First-principles data

Within HSE06, anatase-type TaON is found to have a theoretical least direct gap of 3.07 eV, a theoretical band gap with spin-orbit coupling of 2.64 eV and a theoretical least direct gap with spin-orbit coupling of 3.04 eV. Measurements on TaON (C2/m) find a smallest direct gap of 2.59 eV (powder, optical). Measurements on TaON (P21/c) find a band gap of 2.4 eV (powder, diffuse reflectance).

the Sr-Pt-In compound SrPt2In3 [#63] was studied in r2SCAN, where its states at the Fermi level per eV per atom of its element (Sr 4d) equals 0.31, its states at the Fermi level per eV per atom of its element (Pt 5d) equals 0.26, its states at the Fermi level per eV per atom of its element (In 5s) equals 0.048 and its states at the Fermi level per eV per atom of its element (In 5p) equals 0.34.